crystal  symmetry  system  functional  remark  result  measured
CdHgZn2S4  R3m  -  DFT-LDA  -  volume 21 Å³ per atom  -
TiSnPtS6  P3m1  shear strain of +3.6% between the [1-100] and [11-20] directions  CAM-B3LYP  -  computed smallest direct gap 3.664 eV  -
PtNiAl2  Fm-3m  -  r²SCAN  -  phonon-limited resistivity at 300 K 10 μΩ cm  -
YSbOS2  P4/nmm  -  r2SCAN+rVV10  doubtful: it includes the strain energy of another functional's geometry  formation energy -2.0 eV per atom  -
La2MnCoSi6  Amm2  under biaxial strain of -2.25% in the (001) plane, other dimensions fixed  GGA-PBEsol  -  lowest optical phonon at the zone centre (negative if imaginary) 114.8 cm⁻¹  -
Ca2ScTaO6  P4/mmm  -  LAK  -  volume 13 Å³ per atom  -
VMo3N4  P-6m2  +1.2% shear strain between [0001] and [1-100]  DFT-LDA  -  density of states within about 0.2 eV of the Fermi level 0.374 states/eV per atom  -
FePt2Ni  P4/mmm  +1% biaxial strain parallel to (001)  HSE  -  density of states within about 0.2 eV of the Fermi level 0.244 states/eV per atom; spin polarisation near the Fermi level -38.74 %; largest spin moment on one atom 3.761 μB; energy relative to the unstrained cell 2.628 meV/atom; mean in-plane stress, positive in tension 3.065 GPa  -
MgHfIrGa  F-43m  -  r²SCAN  -  highest zone-centre vibration of the computed cell 321.9 cm⁻¹  -
δ-GaSe  P63mc  ε_[11-20] = +1%, uniaxial  r2SCAN+D3(BJ)  -  lattice constant a 3.757 Å; lattice constant c 32.11 Å; density 5.000 g/cm³; mean distance to the nearest neighbour 2.443 Å; shortest distance from Ga to its first shell of neighbours 2.430 Å; longest distance from Ga to its first shell of neighbours 2.463 Å  unstrained GaSe (phase not stated): density = 5.03 g/cm³ (298 K); unstrained GaSe (δ, P63mc): a = 3.755, c = 31.99 Å (single crystal, X-ray diffraction)
ScAgSSe  R3m  -  GGA-PBEsol  -  lowest optical phonon at the zone centre (negative if imaginary) 62.28 cm⁻¹  -
Ca2Co4B4ON  Cmmm  -  DFT-LDA  -  density of states within about 0.4 eV of the Fermi level 0.544 states/eV per atom  -
tetragonal PbTiO3  -  under biaxial strain of +4.5% in the (110) plane, other dimensions fixed  r2SCANh  -  computed smallest direct gap 3.861 eV  -
RaSrSe2  R-3m  -  PET-MAD-S 1.6 (machine-learned potential)  -  elastic constant C44 32.11 GPa; Poisson's ratio (Hill average) 0.232; longitudinal speed of sound in a polycrystal 3.574 km/s; transverse speed of sound in a polycrystal 2.111 km/s; elastic Debye temperature 212.3 K  -
TaNbSSe3  P3m1  -  v2-sregTM  -  density of states within about 0.2 eV of the Fermi level 0.869 states/eV per atom  -
MgHfZnGa  Pmmm  with the lattice vectors of MgTiZnGa  WC  -  density of states within about 0.2 eV of the Fermi level 0.317 states/eV per atom; mean Fermi velocity 6.311 10⁵ m/s  -
Zn2Hg4Se5Te  P3m1  +3% biaxial strain in the (10-10) plane, other dimensions held  HSE  -  computed band gap 0.0 eV  -
Zr3SSe5  P3m1  +2% biaxial strain parallel to (0001)  HSE06+D3(BJ)  -  computed band gap 0.8 eV  -
NiCu4  I4/m  -  PET-OMat-S (machine-learned potential)  -  highest zone-centre vibration of the computed cell 259.1 cm⁻¹  -
CaAg2GeS4  I222  -  GW (G₀W₀@HSE06)  -  computed band gap 1.6 eV  -
Ga3Al4As7  R3m  -  GGA-PBEsol  doubtful  static dielectric constant 13  -
Ti2Pd2GeSi  R3m  -  PET-OMat-S (machine-learned potential)  without LO-TO splitting  highest zone-center phonon 308 cm⁻¹  -
MoP2  Cmc21  +6.75% shear strain between [001] and [010]  GGA-PBEsol  -  computed band gap 0.0 eV  unstrained MoP2 (orthorhombic Cmc21): band gap = 0 eV (metallic, no gap)
scheelite-type ScVO4  I41/a  -1.5% biaxial strain in the (001) plane  r²SCAN  -  volume 10 Å³ per atom  unstrained ScVO4 (I41/amd): volume = 11.79 Å³/atom (296 K, diffraction)
kesterite Ag2ZnSiSe4  -  -  r²SCAN  without LO-TO splitting  highest zone-center phonon 394 cm⁻¹  -
Mg4SSe2Te  P-4m2  -  GGA-PBEsol  without LO-TO splitting  highest zone-center phonon 334 cm⁻¹  -
Ca2Co3Au  R-3m  +1% biaxial strain parallel to (10-10)  r²SCAN  -  lowest optical phonon at the zone centre (negative if imaginary) 107.6 cm⁻¹  -
NaLiAg2HfS4  P-42m  -1% biaxial strain parallel to (001)  evGW0@r2SCAN  -  computed smallest direct gap 3.951 eV  -
BaAu  R-3m  -  LAK  doubtful  density of states within about 0.2 eV of the Fermi level 0.485 states/eV per atom; mean Fermi velocity 4.089 10⁵ m/s  -
Sr2LaAl9  R-3m  with the lattice vectors of Ca2LaAl9  HSE12+SOC  -  density of states within about 0.4 eV of the Fermi level 0.345 states/eV per atom  -
Co2PtNiSi2  P-4m2  -  DFT-LDA  -  density of states within about 0.4 eV of the Fermi level 0.639 states/eV per atom  -
InGa3Te3Se  P3m1  -1.5% biaxial strain parallel to (0001)  HSE06+D3  -  computed smallest direct gap 1.624 eV; energy relative to the unstrained cell 4.302 meV/atom; mean in-plane stress, positive in tension -1.421 GPa  -